Calculated properties

ordered Mg₀.₅Zn₀.₅Se [P3m1], P3m1 configuration, 25% heteroatomic pairs / LDA / volume 23.5 Å³/atom
BiNa₃O₄ [Cmmm], -1.6% equibiaxial strain in (001) / PET-OMat-S (machine-learned potential) / volume 13.2 Å³/atom [measured: unstrained BiNa3O4 (P2/c): volume = 13.08 Å³/atom (diffraction)]
ordered Ba₀.₅Ca₁.₅AlNbO₆ [I4mm] / r2SCAN / volume 11.9 Å³/atom
Zn₂Na₂CSe [P4mm] / PBE+D3(BJ) / volume 16.7 Å³/atom
Sn₂CSi₅ [P-42m] / SevenNet-0 (machine-learned potential) / volume 20.1 Å³/atom
ordered CdSe₀.₅Te₀.₅ [P3m1], P = 4 GPa / PBEsol / volume 29.2 Å³/atom
demicheleite-(Br) (bismuth sulfobromide) [Pnma], +1% equibiaxial strain in (010) / r2SCAN+D4 / volume 28.1 Å³/atom [measured: unstrained BiSBr (Pnma): volume = 26.00 Å³/atom (diffraction)]
SrNiOTe [Cmcm] / PBE / volume 23.3 Å³/atom